Calculated properties

r2SCAN meta-GGA predicts that tetragonal perovskite RbTaO3 (P4mm) has a calculated least direct gap of 3.27 eV. HSE06 hybrid DFT predicts that BaZnO2 (barium zinc oxide) (Pbca) has a calculated least direct gap of 4.16 eV. HSE06 hybrid DFT gives K3CuSn4 intermetallic (Pmmn) a volume of 36 Å³/atom. Boltzmann equation in r2SCAN predicts that the scandium tantalum sulfide ScTa3S6 (P6_3/mcm) (temperature: 300) has a mean width of the phonons, as a share of their frequency, at 300 K by the Boltzmann equation in r2SCAN of 0.41 % and a share of the lattice thermal conductivity that is tunnelling between modes at 300 K by the Boltzmann equation in r2SCAN of 0.60 %. PBEsol, with HSE06's band energies predicts that NaBaHgBi intermetallic (F-43m) (carriers: holes) (remark: not converged) has a size of the Seebeck coefficient with 10¹⁸ holes per cm³, by that model of 550 μV/K. r2SCAN meta-GGA predicts that wurtzite magnesium telluride (P6_3mc) has a formation energy of -1.1 eV/atom. When it is measured, the formation enthalpy is -209.2 kJ/mol (wurtzite, 298 K). SCAN predicts that Sc2RuAl intermetallic (P4/mmm) has a magnetic moment of 0.0 μB/atom. HSE06 hybrid DFT predicts that Ba4ZrTi2SnO12 (P63mc) has a calculated band gap of 4.2 eV. r2SCAN meta-GGA predicts that tetragonal germanium monophosphide has a formation energy of 0.1 eV/atom. Experimentally, GeP (C2/m) has a formation enthalpy of -21 kJ/mol (298.15 K). r2SCAN meta-GGA gives NaFeNb2O6 (P42/nmc) a formation energy of -2.4 eV/atom. DFT (PBEsol) predicts that La2Be2SiO7 (P-42_1m) (temperature: 300) has a lattice thermal conductivity along c at 300 K by the Boltzmann equation in PBEsol of 8.07 W/(m K). HSEsol predicts that HfSi (hafnium monosilicide) (F-43m) has a calculated band gap of 0.4 eV. r2SCAN meta-GGA gives the zirconium chloride Zr5Cl4 (P-3m1) a formation energy of -1.3 eV/atom. r2SCAN meta-GGA gives the (010) face of CaSiN2 (calcium silicon nitride) (Pna2_1) a surface energy of 1.6 J/m2. the Boltzmann equation for a metal (r2SCAN, scaled by Ziman's formula, with PBEsol's spin-orbit correction) predicts that Li5Pd4Pt intermetallic (R-3m) (spin-orbit: if heavy) has a phonon-limited resistivity at 77 K by Ziman's formula of 0.61 μΩ cm. r2SCAN+U predicts that BaCr2Si2O7 (Pnma) has a largest atomic moment of 2.99 μB, a magnetisation of 0.00 T and a lead of parallel spins over the best other order of -48 meV per magnetic atom. r2SCAN meta-GGA gives LaTeS (P4/nmm) a bulk modulus of 65 GPa. r2SCAN+rVV10 predicts that Zn2SnP2Te (I-4m2) has a volume of 24 Å³/atom. a model fitted to full electron-phonon transport (PBEsol, on bands fitted to HSE06's) predicts that the strontium tin nitride SrSnN2 (R-3m) (carriers: electrons) has a best power factor with electrons, as a mean over directions, by a model fitted to full matrix elements of 7.4 μW/(cm K²). perturbation theory (r2SCAN) predicts that NaCu3TiSe4 (P-43m) (temperature: 900, bands: hse06, carriers: electrons, doping: 19) has an electronic permittivity, as AMSET was given it of 6.3. r2SCAN meta-GGA gives LiBO2 (lithium metaborate) (I-42d) (temperature: 300) a lattice thermal conductivity along c at 300 K by the Boltzmann equation in r2SCAN of 37.79 W/(m K). r2SCAN, from the optical spectrum predicts that MnHg2In4Pb2 intermetallic (P2/m) (wavelength: 633, thickness: 10) has a plasma energy of the free electrons of 4.74 eV. r2SCAN meta-GGA gives Sr3Ti2TaO9 (P-3c1) a density of 6.13 g/cm³, an energy above competing phases of -9 meV/atom, a cohesive energy of 6.61 eV/atom and a states at Fermi level of 0.17 per eV per atom. r2SCAN+U predicts that Cu2V2O7 (copper divanadate) (Pnma) has a calculated band gap of 2.0 eV. In the lab, Cu2V2O7 (C2/c) shows an optical gap of 1.91 eV (at 0.11 GPa, at room temperature, by optical absorption, on a single crystal). r2SCAN meta-GGA predicts that CuBe2 intermetallic (Fd-3m) (spin-orbit: if heavy) has a resistivity at 300 K of a square wire 8 nm wide in r2SCAN, with any correction for spin-orbit coupling of 22.2 μΩ cm. HSE06 hybrid DFT predicts that Mg3As2I12 (P2/m) has a calculated band gap of 2.8 eV. r2SCAN meta-GGA gives BAsO3 (Cc) a formation energy of -1.9 eV/atom. r2SCAN meta-GGA gives CsAu3 intermetallic (R-3m) a ratio of the second-greatest to the greatest of the three principal plasma energies of 1, a share of sunlight that a flat surface absorbs of 42 %, a plasmonic quality −ε1/ε2 at 1550 nm of 6.69, a reflectance at 1550 nm of 84 % and a contrast of the reflectance between polarisations at 1550 nm of 39 points. Boltzmann equation in r2SCAN predicts that NbBO4 (I4_1/amd) (temperature: 300) has a mean lattice thermal conductivity at 300 K by the Boltzmann equation in r2SCAN of 38.46 W/(m K), a lattice thermal conductivity in r2SCAN at 300 K in the worst direction of 34.6 W/(m K), a ratio of the best direction's lattice thermal conductivity to the worst's at 300 K by the Boltzmann equation in r2SCAN of 1.34, a mean width of the phonons, as a share of their frequency, at 300 K by the Boltzmann equation in r2SCAN of 0.65 % and a share of the lattice thermal conductivity that is tunnelling between modes at 300 K by the Boltzmann equation in r2SCAN of 1.21 %. r2SCAN meta-GGA gives cinnabar mercury(II) telluride a magnetic moment of 0.0 μB/atom. r2SCAN meta-GGA gives KTe2O6 (R-3m) a formation energy of -1.3 eV/atom. HSE06 with spin-orbit coupling where it matters, over all directions gives Zr2OS3 (P2_1/m) an electron effective mass of 0.92 m_e.